First-principles data

crystal & space group & case & experiment & method & remark & result \\
\hline
NbTaAu$_{6}$S$_{8}$ & P$\bar{4}$m2 & - & - & DFT (PBEsol) & doubtful & ε(0) 8.1 \\
TaSrNO$_{2}$ & P4mm & - & - & SCAN & - & volume 13.5 Å^3/atom \\
GaSbAs$_{2}$ & R$\bar{3}$m & - & - & PET-MAD-S 1.6 (machine-learned potential) & - & bulk modulus K 68 GPa \\
Rb2TeO4 & I4/mmm & - & - & PET-OMat-S (machine-learned potential) & - & isotropic shear modulus μ (Hill approximation) 29.99 GPa; polycrystalline Young's modulus (Hill) 74.28 GPa; C$_{11}$ 155.8 GPa; C$_{12}$ 22.19 GPa; C$_{13}$ 17.94 GPa; C$_{33}$ 52.64 GPa \\
AgNi$_{3}$Ru$_{2}$ & P4/mmm & - & - & r2SCAN+SOC & - & density of states N(E) averaged over approximately E$_{F}$ ± 0.2 eV 1.221 states/eV per atom \\
AlN & R3m & - & AlN (hexagonal, P63mc): formation enthalpy -78.47 kcal/mol & PET-OMAD-S (machine-learned potential) & - & E$_{form}$ -1.48 eV atom⁻¹ \\
TiYN$_{2}$ & R$\bar{3}$m & - & - & r2SCAN meta-GGA & - & density of states N(E) averaged over approximately E$_{F}$ ± 0.2 eV 0.324 states/eV per atom; ⟨v$_{F}$⟩ 5.828 10⁵ m/s; Drude plasma energy ħω_p averaged over directions 5.306 eV; Drude plasma frequency for light polarized in the basal plane 5.127 eV; ω$_{p}$ ∥ c 5.647 eV; product of resistivity and electron mean free path, averaged over directions 11.26 10⁻¹⁶ Ω m² \\
TaSi$_{2}$ & Cmcm & - & TaSi2 (P6422): volume 14.47 Å³/atom (diffraction) & HSE12s+SOC & - & volume 14.8 Å^3/atom \\
Ir$_{7}$Mo & Fm$\bar{3}$m & - & - & PBEsol+DMFT & - & largest long-lived d-shell local moment in the paramagnetic state 0.117 μB; max. d-shell μ$_{inst}$ 1.773 μB; quasiparticle mass enhancement 1.023 \\
VBaF$_{6}$ & R$\bar{3}$m & - & - & DFT (PBEsol) & - & lowest optical phonon frequency at Γ (imaginary shown as negative) 17.61 cm⁻¹ \\
Pd$_{6}$TaMg & P4/mmm & - & - & DFT (PBEsol) & - & C$_{33}$ 245.6 GPa; C$_{44}$ 109.4 GPa; polycrystalline Poisson's ratio ν (Hill average) 0.304; polycrystalline longitudinal sound velocity 5.004 km s⁻¹; S-wave velocity of the polycrystalline material 2.657 km s⁻¹; θ$_{D}$^el 359.1 K \\
WCd$_{2}$MgO$_{6}$ & R3 & +1.5% shear strain between [0001] and [11-20] & - & r2SCAN meta-GGA & - & lowest optical phonon frequency at Γ (imaginary shown as negative) 42.05 cm⁻¹; orientationally averaged electronic relative permittivity ε$_{r}$,∞ 4.904; isotropically averaged refractive index n(λ → ∞) 2.215 \\
Cu$_{4}$MgS$_{3}$Te$_{2}$ & R3m & - & - & r2SCAN+SOC & - & density of states N(E) averaged over approximately E$_{F}$ ± 0.2 eV 0.734 states/eV per atom \\
Zn2Cd3SSe4 & Imm2 & -0.75% biaxial strain in the (001) plane & - & Stillinger-Weber (force field) & without LO-TO splitting & ω$_{max}$(Γ) 366 cm⁻¹ \\
ordered Sn$_{0.125}$Si$_{0.875}$ & R3 & - & - & GFN1-xTB (tight binding) & - & volume 20.5 Å^3/atom \\
Ga$_{4}$CO$_{4}$ & I$\bar{4}$ & +1.5% uniaxial strain along [110] & - & DFT (PBEsol) & - & volume 13.0 Å^3/atom \\
WYN$_{3}$ & Pm & +1.2% biaxial strain in the (001) plane & - & WC & - & theoretical direct gap E$_{g}$,dir 0.970 eV \\
NiLaSi$_{2}$ & R$\bar{3}$m & - & - & r2SCAN meta-GGA & - & ρ(300 K) 19.4 micro-ohm cm \\
Co3Ga2Ge & Cmmm & - & - & PET-OMat-S (machine-learned potential) & - & lowest optical phonon frequency at Γ (imaginary shown as negative) 99.13 cm⁻¹ \\
NiHfSrAs$_{2}$ & I$\bar{4}$m2 & - & - & vdW-DF-cx & without LO-TO splitting & ω$_{max}$(Γ) 243 cm⁻¹ \\
HfMgO$_{3}$ & C2/m & - & - & SevenNet-0+D3(BJ) (machine-learned potential) & without LO-TO splitting & ω$_{max}$(Γ) 712 cm⁻¹ \\
ZnInGaSe4 & I-4 & - & - & N12 & - & bulk modulus K 37 GPa \\
PdRb$_{2}$Cl$_{3}$Br & Amm2 & - & - & r2SCAN meta-GGA & doubtful & electron effective mass 1.14 m0 \\
HgP2 & P63/mmc & at 2 GPa & - & HSE06+D3(BJ) & - & theoretical electronic band gap 0.00 eV \\